DFT results

| formula | space group | case | functional | theoretical E<sub>gap</sub> [eV] | measured |
|---|---|---|---|---|---|
| CoPt<sub>5</sub>Fe<sub>2</sub> | I4/mmm, no. 139 | - | r2SCAN meta-GGA | 0.00 | - |
| Ba<sub>2</sub>SrS<sub>3</sub> | Immm, no. 71 | - | SOGGA11 | 2.82 | - |
| SnHgSeTe | P6<sub>3</sub>mc, no. 186 | - | rVV10 | 0.29 | - |
| RuPt5Al6 | C2/m | - | optB88-vdW | 0.00 | - |
| 4H-SnS2 | P63mc | +2% biaxial strain in the (0001) plane | LMBJ | 1.92 | unstrained SnS2 (4-layer polytype, P63mc): band gap = 2.22 eV (optical absorption) |
| Al3P2As | Imm2 | -1.6% biaxial strain in the (001) plane | rMGGAC | 2.04 | - |
| NbRhPb | F-43m, no. 216 | - | HSE06 hybrid DFT | 1.47 | - |
| MgYPdRh | F-43m | - | OFR2 | 0.00 | - |